When InGaAs₂ [P3m1, trigonal] is calculated with r2SCAN meta-GGA, the minimum optical phonon frequency ω_min at the Γ point (imaginary modes negative) is 37.88 cm⁻¹.
When Ta₃AlC₂ [P6₃/mmc, hexagonal] (under uniaxial strain of +1% in the [1-100] direction) is calculated with PET-MAD-S 1.6 (machine-learned potential), the energy relative to the unstrained structure is 0.700 meV/atom and the uniaxial stress (tension positive) is 1.881 GPa.
When LaMnCo [Imma, orthorhombic] is calculated with DFT (PBE), the largest La–ligand distance in the first coordination shell is 3.325 Å.
We ran DFT (PBE) on Pb₄HgS₅ [I-4m2, tetragonal] and found that its formation enthalpy is -0.30 eV per atom.
We ran PET-MAD-S 1.6 (machine-learned potential) on rock-salt strontium sulphide [Fm-3m, cubic] (under biaxial strain of +3.6% in the (110) plane, other dimensions fixed) and found that its energy relative to the unstrained structure is 26.34 meV/atom and its average of the two in-plane principal stresses (tension taken as positive) is 3.957 GPa.
When PtNiAlAs [Pmn2₁, orthorhombic] (biaxially strained by +1.5% in the (001) plane) is calculated with DFT (PBE), the unit-cell edge length a is 3.758 Å, the b lattice parameter is 5.638 Å, the lattice constant c is 5.791 Å, the density is 9.628 g/cm3, the mean nearest-neighbour (NN) spacing is 2.454 Å and the shortest As nearest-neighbour distance is 2.415 Å.
We ran rev-vdW-DF2 on Ge₂SSe [P2₁/m, monoclinic] (biaxially strained by +3.6% in the (001) plane) and found that its largest Ge–ligand distance in the first coordination shell is 2.619 Å and its (001) out-of-plane strain is -1.861 %.
When WIr₃O₈ [C2/m, monoclinic] (under biaxial strain of +1.5% in the (100) plane, other dimensions fixed) is calculated with DFT (PBE), the density of states N(E) averaged over approximately EF ± 0.4 eV is 0.429 states/eV per atom.
We ran PBE+U on Ba₃Mn₂O₅F₂ [I4/mmm, tetragonal] and found that its volume is 15.4 Å³ per atom.
We ran r2SCAN meta-GGA on SrCa3CrO6 [C2/c] and found that its maximum atom-resolved spin moment is 2.000 μ_B.
We ran PET-OMat-S (machine-learned potential) on TiNbMo2 [Imm2] (-0.8% uniaxial strain along [100]) and found that its energy relative to the unstrained structure is 0.733 meV/atom and its uniaxial stress (tension positive) is -1.770 GPa.
When ZrGeO4 [P4/nbm] is calculated with DFT (PBEsol), the electron effective mass m* is 1.05 m0.
We ran DFT (PBEsol) on ScRh₆C₂Se₂ [Pm, monoclinic] (biaxially strained by +3% in the (010) plane) (remark: doubtful) and found that its energy relative to the unstrained structure is 10.96 meV/atom.
When GaAl₃P₂Sb₂ [P-4m2, tetragonal] (biaxially strained by +3% in the (001) plane) is calculated with r2SCAN+D3(BJ), the hole effective mass mh* harmonically averaged over directions is 0.240 m0, the energy relative to the unstrained structure is 14.39 meV/atom and the average of the two in-plane principal stresses (tension taken as positive) is 3.071 GPa.
We ran PBE+D3(BJ) on TaPtS₄ [C2/m, monoclinic] and found that its density of states N(E) averaged over approximately EF ± 0.2 eV is 0.550 states/eV per atom.
When B4 magnesia is calculated with DFT (PBEsol) (remark: doubtful; without LO-TO splitting), the highest phonon wavenumber at q = 0 (without LO–TO splitting) is 526 cm⁻¹. When MgO (rocksalt, Fm-3m) is measured, the highest zone-centre phonon is 396 cm⁻¹ (single crystal, 300 K, infrared spectroscopic ellipsometry).
When Li₈SrCaB₄O₁₂ [P2/m, monoclinic] is calculated with DFT (PBE), the volume is 10.6 Å³ per atom.
When LiRh [P-6m2] (-1% biaxial strain in the (0001) plane) is calculated with SevenNet-l3i5 (machine-learned potential) (remark: without LO-TO splitting), the highest phonon wavenumber at q = 0 (without LO–TO splitting) is 350 cm⁻¹.
When CuInF₄ [Cmmm, orthorhombic] is calculated with DFT (PBEsol), the calculated E_gap is 0.00 eV.
When CdZnTe₂ [P3m1, trigonal] (under uniaxial strain of +0.75% in the [11-20] direction) is calculated with DFT (PBE), the calculated E_gap is 0.60 eV.
When brucite-type H₂NiO₂ (under 2 GPa) is calculated with r2SCAN+rVV10, the minimum optical phonon frequency ω_min at the Γ point (imaginary modes negative) is 343.4 cm⁻¹.
When 1T-TiS2 [P-3m1] is calculated with rev-vdW-DF2, the bulk elastic modulus is 41 GPa. As measured, it has a bulk modulus of 45.9 GPa (by x-ray diffraction under pressure).
When BiNi₃F₁₂ [Im-3m, cubic] is calculated with PBE+U, the formation enthalpy is -2.07 eV per atom.
We ran DFT (PBE) on CeOTe [P3m1] and found that its maximum atom-resolved spin moment is 0.149 μ_B.